Simulation summary

When PtAuAg2(11-20) in P-6m2, No. 187 (t_film = 8.4 Å) is calculated with MS-PBEl, the calculated VBM–CBM gap is 0.00 eV. When Pt3Cu4Sn in P-1, No. 2 is calculated with HISS, the calculated VBM–CBM gap is 0.00 eV. When BaAg2Te2(0 1 0) in Pnma, No. 62 (t_film = 4.6 Å) is calculated with mBEEF, the calculated VBM–CBM gap is 1.77 eV. When MgIr2O6(0 0 1) in P4_2/mnm, No. 136 (t_film = 4.6 Å) is calculated with DFT-LDA, the calculated VBM–CBM gap is 0.00 eV. We ran HSE06 hybrid DFT on wurtzite-stannite Li2CdGeS4 and found that its calculated VBM–CBM gap is 3.47 eV. Experimentally, it has an optical gap of 3.1 eV (at an unstated temperature, by diffuse reflectance). When the (11-20) surface of Sr2PdZn in R3m (8.8 Å film) is calculated with HSE06 hybrid DFT, the calculated VBM–CBM gap is 0.00 eV. When the (100) surface of Sr2BeP2 in Cmc21 (3.9 Å film) is calculated with HSE06 hybrid DFT, the calculated VBM–CBM gap is 2.12 eV. When the (10-10) surface of Y2ZrZn3 in P-3m1 (4.2 Å film) is calculated with HISS, the calculated VBM–CBM gap is 0.00 eV. We ran HSE06 hybrid DFT on CaPdAuAg(1 0 0) in I-4m2, No. 119 (t_film = 4.2 Å) and found that its calculated VBM–CBM gap is 0.00 eV. We ran HSE12 on V2W in P6_3/mmc, No. 194 and found that its calculated VBM–CBM gap is 0.00 eV. We ran SG4 on Al4PAs2Sb(1 0 0) in I-42m, No. 121 (t_film = 11.5 Å) and found that its calculated VBM–CBM gap is 0.26 eV. When K2HfH6 in P-62m, No. 189 is calculated with HSE06 hybrid DFT, the calculated VBM–CBM gap is 4.91 eV. We ran DFT-LDA on HfFeGe(1 0 0) in I4/mmm, No. 139 (t_film = 7.5 Å) and found that its calculated VBM–CBM gap is 0.00 eV. When the (11-20) surface of CoCuO3 in R-3 (7.2 Å film) is calculated with HSE06 hybrid DFT (remark: doubtful), the calculated VBM–CBM gap is 0.92 eV. When a sheet of Co2AsTe2 in P63/mmc (4 layers) is calculated with HSE03, the calculated VBM–CBM gap is 0.00 eV. We ran optB88-vdW on a 2D sheet of AlBiSe in P2_1/m, No. 11 (2-layer slab) and found that its calculated VBM–CBM gap is 0.85 eV. We ran HSE06 hybrid DFT on V2Sn(1 0 0) in I4/mmm, No. 139 (t_film = 4.8 Å) and found that its calculated VBM–CBM gap is 0.00 eV. We ran DFT (PBEsol) on Rb2ScAgF6 in R-3, No. 148 and found that its calculated VBM–CBM gap is 3.15 eV. We ran HSE06 hybrid DFT on PdCu2Sn2(11-20) in P-6m2, No. 187 (t_film = 4.4 Å) and found that its calculated VBM–CBM gap is 0.00 eV. When LaZr2Ga2 in I4/mmm, No. 139 is calculated with MGGAC, the calculated VBM–CBM gap is 0.00 eV. We ran r2SCAN meta-GGA on CdHg4STe4(1 0 0) in Imm2, No. 44 (t_film = 9.0 Å) and found that its calculated VBM–CBM gap is 1.07 eV. We ran WC on GaPTe2Se2 in P1, No. 1 (remark: doubtful: it relaxed to a cell whose proportions differ from the given one's by over 8%) and found that its calculated VBM–CBM gap is 0.42 eV. When a (11-20)-cut slab of VGaO2 (slab thickness of about 8 Å, indexed in the ordered cell, Ga atoms nearest the surface replaced with In) is calculated with HSE06 hybrid DFT (remark: doubtful), the calculated VBM–CBM gap is 0.00 eV. We ran LC-ωPBE on Ca3PBr2Cl in P4/mmm, No. 123 and found that its calculated VBM–CBM gap is 7.38 eV. We ran HSE06 hybrid DFT on Ti3NbC2N2(11-20) in R3m, No. 160 (t_film = 7.6 Å) and found that its calculated VBM–CBM gap is 0.00 eV. When ScMo2In4 in I4/mmm, No. 139 is calculated with SCAN, the calculated VBM–CBM gap is 0.00 eV. When a 2D sheet of CoTeI in Pmmn, No. 59 (2-layer slab) is calculated with GAM, the calculated VBM–CBM gap is 0.00 eV. We ran DFT-LDA on the (100) surface of TaRh2Al in I4/mmm (8.1 Å film) and found that its calculated VBM–CBM gap is 0.00 eV. We ran HSE06 hybrid DFT on a (10-10)-cut slab of BaSr2Au6 (~7 Å thick ({11-20} of the parent hexagonal lattice), outermost Au replaced by Cu) and found that its calculated VBM–CBM gap is 0.00 eV. We ran HSE06 hybrid DFT on L12 MnPt3(3 1 1) (t_film = 3.5 Å) and found that its calculated VBM–CBM gap is 0.00 eV. We ran HSE06 hybrid DFT on SrYGa4 in I-4m2, No. 119 and found that its calculated VBM–CBM gap is 0.00 eV. When the (100) surface of MnPdP in P4/nmm (5.4 Å film) is calculated with HSE12s, the calculated VBM–CBM gap is 0.00 eV.